* Li2Ti2VN5 (Cm): r²SCAN calculated band gap 0.95 eV
* SiB2CS2 (R3m): derived from diffusion Monte Carlo on cohesion (with LDA's fixed nodes) and from the RPA on formation and cohesion (on r2SCAN's orbitals) RPA underestimate of E_coh 0.32 eV per atom
* FeRuO4 (P21212): r²SCAN shear modulus of elasticity 93 GPa, tensile modulus 242 GPa
* Nb2PdSn2 (P63/mmc): r²SCAN magnetization M 0.00 Bohr magnetons per atom
* Ca2C (P42/mnm): r2SCAN+rVV10 cell volume per atom 23.7 A^3/atom
* Cu3AuTe2 (I4132): r2SCAN+rVV10 cell volume per atom 19.0 A^3/atom
* BaLa3Y2ScHfO12 (P21): r²SCAN magnetization M 0.00 Bohr magnetons per atom
* PtIn2Se5 (P-3m1): r2SCAN+rVV10 calculated band gap 0.00 eV
* AgFeO(SeO3) (P1): r2SCAN+U+rVV10 maximum magnetic moment on an individual atom 4.03 Bohr magnetons, μ_0M_s 0.00 T, magnetic energy difference ΔE = E_other − EFM (lowest-energy other order) -41 meV per magnetic atom
* NdTh2Sb3Te (Cc), (111) surface: r2SCAN+rVV10 surface energy σ 1.05 J m-2
* LuScV2Ge2 (I4mm), double counting: fixed, bands: pbesol, kelvin: 600: PBEsol+DMFT at 600 K with a fixed double counting, paramagnetic PM-state E_gap (DMFT) 0.0 eV, mass enhancement m*/m from DFT+DMFT 1.55, DMFT-calculated electronic heat capacity coefficient per f.u. 31.2 mJ/(mol K²), largest long-lived local moment along one axis in paramagnetic DMFT 0.90 Bohr magnetons, largest equal-time local moment ⟨m_z²⟩^(1/2) from dynamical mean-field theory (DMFT) 2.11 Bohr magnetons
* Li2FeO3 (C2/m): r2SCAN+U bulk modulus 108 GPa
* HgTe (Pnnm): r2SCAN+rVV10 cell volume per atom 33.1 A^3/atom [observed: HgTe (F-43m): volume 33.70 Å³/atom (diffraction)]
* MgSO3·5H2O (P1): r2SCAN+rVV10 bulk modulus 29 GPa
* Bi2CrSbS6 (P21/m): r2SCAN+rVV10 (remark: the magnetic order is undecided) maximum magnetic moment on an individual atom 2.79 Bohr magnetons, μ_0M_s 0.15 T, magnetic energy difference ΔE = E_other − EFM (lowest-energy other order) 0.0 meV per magnetic atom
* InRhVO6 (Pmmn): r²SCAN magnetization M 0.00 Bohr magnetons per atom
* AlBO3 (C2/m): HSE calculated band gap 8.31 eV
* Hf3Mn2GaN (Fd-3m): r²SCAN heat of formation -0.81 eV per atom
* Cr2Mo3N6 (Cm): r²SCAN magnetization M 0.00 Bohr magnetons per atom
* Ba2NiAs2 (Ccce): r²SCAN ρ_calc 5.66 g/cm3, energy above the lowest-energy combination of other phases 67 meV/atom, crystal binding energy relative to isolated atoms 3.89 eV per atom, density of states at the Fermi level 0.29 per eV per atom
* Zn3GeO5 (P21/c): r²SCAN ρ_calc 4.94 g/cm3, energy above the lowest-energy combination of other phases 71 meV/atom, crystal binding energy relative to isolated atoms 4.16 eV per atom
* Cu2FeF6 (P-1): r2SCAN+U maximum magnetic moment on an individual atom 4.05 Bohr magnetons, μ_0M_s 0.36 T, magnetic energy difference ΔE = E_other − EFM (lowest-energy other order) -61.5 meV per magnetic atom
* K2CdO(O2) (Cc), (010) face: r2SCAN+rVV10 ionisation energy 2.97 eV
* half-Heusler HfIrBi (F-43m): r²SCAN shear modulus of elasticity 63 GPa, tensile modulus 165 GPa
* Os2SnB (Pmmn): r²SCAN bulk modulus 230 GPa
* Ti2ON2 (C2/c): HSE calculated minimum direct band gap 2.17 eV
* TiIr2O7 (C2/m): r2SCAN+rVV10 heat of formation -1.50 eV per atom
* NaPb2O4 (R-3m): r²SCAN cell volume per atom 16.4 A^3/atom
* Zn2MoO5 (C2/c): r²SCAN calculated band gap 2.56 eV
* Mo3Re2C (P4132): r²SCAN bulk modulus 327 GPa
* Ti5Fe2GeC5 (P4/mmm): GGA-PBEsol shear modulus of elasticity 151 GPa, tensile modulus 372 GPa
* cubic antiperovskite La3AlN: derived from VASP (SCAN) and from the RPA on formation and cohesion (on r2SCAN's orbitals) unsigned error in the DFT E_form relative to RPA 0.12 eV per atom